With r²SCAN+D3(BJ), we obtain for CH₄N₂O [Pnma, no. 62] (remark: doubtful) an electron effective mass m* of 0.93 m₀.

In the lab, unstrained TaSi2 (P6422) shows a volume of 14.47 Å³/atom (diffraction). Calculations on C40 TaSi2 [P6422] (+1% uniaxial strain along [11-20]) with r²SCAN yield an atomic volume of 14.5 A^3/atom.

Calculations on MgHg₂Te₃ [P-3m1, no. 164] with PBEsol+D3(BJ) yield a N(E) within ~0.2 eV of E_F of 0.536 states/eV per atom.

With DFT-LDA, we obtain for Au₄InSb₃ [Cmmm, no. 65] a N(E) within ~0.2 eV of E_F of 0.460 states/eV per atom.

Experiment gives TaC (Fm-3m) a volume of 11.04 Å³/atom (diffraction). Calculations on rock-salt TaC [Fm-3m] with rSCAN yield an atomic volume of 11.1 A^3/atom.

With AM05, we obtain for Ni₄Mn₃Fe [I4/mmm, no. 139] a N(E) within ~0.2 eV of E_F of 1.013 states/eV per atom, a spin polarization near the Fermi level of -35.68 % and a largest atomic spin magnetic moment of 3.296 μ_B.

With GGA-PBEsol, we obtain for CsAuTeSe2 [C2/c] (remark: doubtful) a relative permittivity ε_r (electronic contribution, averaged over directions) of 9.867 and a zero-frequency electronic refractive index (directional average) of 3.141.

With rMS-RPBEl, we obtain for Sc₃Pd₂In₄ [P-6, no. 174] a formation energy of -0.72 eV/atom.